| Crystal | Symmetry | Method | Remark | Formation energy per atom [eV/atom] | experiment |
|---|---|---|---|---|---|
| tetragonal CaAuZn3 | I4mm | DFT-LDA | doubtful: it includes the strain energy of another functional's geometry | -0.38 | - |
| orthorhombic LiH2OCl | Pmma | WC | - | -1.40 | LiH2OCl (phase not stated): formation enthalpy -713 kJ/mol |
| orthorhombic TiIrGe | Pnma | MACE-MPA-0 (machine-learned potential) | - | -0.72 | - |
| SrInAlSe4 | P4/nbm | DFT (r2SCAN) | - | -1.35 | - |
| C17H15AsO4 | P1 | rVV10 | doubtful: the cell isn't fully relaxed | -0.22 | - |
| ScNbInC | P-3m1 | DFT (PBEsol) | - | -0.55 | - |
| tetragonal Ti2FeIr2PdZn2 | P-4m2 | DFT (PBEsol) | - | -0.57 | - |
| orthorhombic copper zinc tin sulfide | Ama2 | DFT-LDA | doubtful: it includes the strain energy of another functional's geometry | -0.48 | Cu2ZnSnS4 (I-4): formation enthalpy -468 kJ/mol (at 298 K, by reaction calorimetry from simple sulphides) |
| hexagonal BaPdS3 | P63/mmc | DFT-LDA | doubtful: it includes the strain energy of another functional's geometry | -1.06 | - |
| tetragonal Ti5TaSb2 | P-4m2 | DFT (r2SCAN) | - | -0.37 | - |
| rhombohedral Pt2NiTi3 | R3m | PET-OMat-S (machine-learned potential) | - | -0.39 | - |
| orthorhombic Ca2LaNaSe4 | Cmmm | hybrid DFT (HSE06) | - | -2.08 | - |